Calculated properties

- CsPSeS₂ in #71, 300 K: r2SCAN+rVV10 median mean free path Λ of thermal energy carriers 8.9 nm, median vg of heat-carrying phonons 1.6 km/s, thermal-conductivity-weighted median phonon lifetime 4.6 ps
- Ba₄Ga₂O₇ in #14: r²SCAN highest infrared-active longitudinal optical mode frequency 697 cm^-1
- Sr₅CaAl₂O₈F₂ in #42, free carriers (electrons): r2SCAN with spin–orbit coupling S (300 K, doping 1e+18 cm⁻³) -384 uV/K, S (300 K, doping 1e+19 cm⁻³) -195 uV/K, S (300 K, doping 1e+20 cm⁻³) -60 uV/K, S (300 K, doping 1e+21 cm⁻³) -48 uV/K
- alpha-Ta₅Si₃ in #140: r²SCAN square root of the per-axis mean-square displacement (MSD) of Ta at 0 K 0.027 Å, square root of the per-axis mean-square displacement (MSD) of Si at 0 K 0.045 Å
- Rh2O3(II)-type In₂O₃: HSE high-frequency dielectric constant 4.37, RI 2.09, n_max − n_min 0.018, below-bandgap Fresnel reflectance 0.125, electronic dipole polarizability 7.79 Å³ per formula unit [lab value: In2O3 (Ia-3): electronic permittivity 4.08 (single crystal), refractive index 2.043 (single crystal, at 800 nm)]
- monoclinic FeGe: r²SCAN calculated bandgap energy 0.0 eV [lab value: FeGe (hexagonal kagome (CoSn type), P6/mmm): band gap 0 eV (metallic, no gap)]
- Ag₂Sc₂TiS₆ in #162: r²SCAN average Ag vibrational frequency ωav 57 cm^-1, average Sc vibrational frequency ωav 213 cm^-1, average Ti vibrational frequency ωav 182 cm^-1, average S vibrational frequency ωav 238 cm^-1
- Y2Ni2In in Cmmm: r²SCAN largest phonon frequency in the Brillouin zone 219 cm^-1, phonon band centre 131 cm^-1, Debye characteristic temperature from the first moment of the phonon spectrum 251 K, width of the widest forbidden frequency range between phonon bands 0 cm^-1, phonon zero-point energy EZP 24.3 meV atom⁻¹, cV(298 K) 0.293 kJ/(kg K)